Computed values

PtCu2Al2 in P3m1 was studied in r2SCAN, where its mean density of states in a window of roughly ±0.2 eV centred on E_F equals 0.302 states/eV per atom.
Mg3Pb3Se5Te in P3m1 (same cell size and shape as Mg3Cd3Se5Te) was studied in vdW-DF3-opt1, where its theoretical smallest valence-to-conduction band gap at the same k-point equals 1.212 eV.
ordered Ge0.125Si0.875C in R3m was studied in r2SCAN, where its lowest zone-center optical phonon frequency (negative if imaginary) equals 99.97 cm-1, its orientation-averaged phonon thermal conductivity at 300 K equals 223.4 W/m-K, its 300 K lattice thermal conductivity (LTC) transverse to the c axis equals 279.0 W/m-K, its phonon thermal conductivity along the c-axis at 300 K equals 112.2 W/m-K and its direction-averaged lattice contribution to the thermal conductivity at 300 K with every element isotopically pure equals 276.8 W/m-K.
La4Ti3O12 in R-3 ((0001)-plane biaxial strain: +2.25%) was studied in PBEsol, where its lowest zone-center optical phonon frequency (negative if imaginary) equals 69.43 cm-1, its one-third of the trace of the high-frequency dielectric tensor equals 6.100, its orientationally averaged refractive index in the long-wavelength limit equals 2.470 and its birefringence (n_e − n_o) equals -0.193.
MnGa in P213 was studied in HISS, where its mean density of states in a window of roughly ±0.2 eV centred on E_F equals 0.424 states/eV per atom, its spin polarisation of the electronic states near the Fermi level equals -42.90 % and its largest single-site spin moment (m_max) equals 4.352 μB.
Within PBEsol, BaCaAuSb in F-43m is found to have an orientationally averaged effective hole mass (harmonic average) of 0.214 m_0, a Hill-averaged shear modulus G_H of 13.74 GPa, an E_Hill of 37.22 GPa, an elastic stiffness c11 of 79.75 GPa and an elastic stiffness c12 of 24.16 GPa.
TaCr2 in Fd-3m was studied in GAM, where its lowest zone-center optical phonon frequency (negative if imaginary) equals 161.5 cm-1.
Within PBEsol, ordered NiSn1.25Ge0.75 in P-43m (uniaxially strained by +1.6% along [001]) (remark: doubtful) is found to have a mean density of states in a window of roughly ±0.4 eV centred on E_F of 0.383 states/eV per atom.
K2AuBi in Cmcm was studied in r2SCAN+D3(BJ), where its Γ-point frequency of the computational cell's topmost phonon branch equals 155.8 cm-1.
Within PBE0-1/3, AgCuBi2Se4 in I-4 (at 4 gigapascals) is found to have a theoretical smallest valence-to-conduction band gap at the same k-point of 2.509 eV.
Within r2SCAN+rVV10, PbSiO4 in P2/c is found to have an enthalpy of formation of -1.93 eV atom⁻¹.
CsMg4P2As in P4/mmm was studied in mTASK, where its orientationally averaged effective hole mass (harmonic average) equals 1.337 m_0.
Within WC, Cs2CdH4 in I4/mmm is found to have an average electron effective mass of 0.33 m_0.
Within r2SCAN, B2PAs in P-4m2 (+1.5% shear strain between [100] and [001]) is found to have a theoretical smallest valence-to-conduction band gap at the same k-point of 1.490 eV.
InAl2P3 in I-4m2 was studied in r2SCAN, where its V/N equals 22.1 Å³/atom.
HfS2 in Pbca was studied in PET-MAD-S 1.6 (machine-learned potential) (remark: without LO-TO splitting), where its highest phonon wavenumber at q = 0 (without LO–TO splitting) equals 400 cm-1. Measurements on HfS2 (P-3m1) find a highest zone-centre phonon of 338 cm⁻¹ (Raman at room temperature).
Within r2SCAN, ordered Sn0.1875Si0.3125Ge0.5 in R3m (remark: doubtful: the gap is so narrow that the bands may be crossed or inverted) is found to have a theoretical smallest valence-to-conduction band gap at the same k-point of 0.056 eV.
Within MACE-MPA-0+D3(BJ) (machine-learned potential), MgSiO3 post-perovskite in Cmcm is found to have an enthalpy of formation of -2.84 eV atom⁻¹. As measured, MgSiO3 (enstatite, Pbca) has a formation enthalpy of -1545 kJ/mol, or -3.2019 eV/atom (298 K).
Mg4SnGeO8 in F-43m was studied in PBEsol (remark: doubtful), where its orientationally averaged effective hole mass (harmonic average) equals 0.822 m_0.
TaTiC2 in P4/mmm was studied in PBEsol, where its V/N equals 10.5 Å³/atom.
Li2GaO2F in P-3m1 was studied in TASK (remark: doubtful), where its orientationally averaged effective hole mass (harmonic average) equals 1.419 m_0.
Sr2ZnGa3Al4 in P-4m2 was studied in HISS, where its mean density of states in a window of roughly ±0.2 eV centred on E_F equals 0.135 states/eV per atom.
Within PBEsol, Ag2In in R3m is found to have an enthalpy of formation of 0.02 eV atom⁻¹.
BaAg2SiS2Te2 in C2 was studied in PBEsol, where its theoretical smallest valence-to-conduction band gap at the same k-point equals 0.515 eV.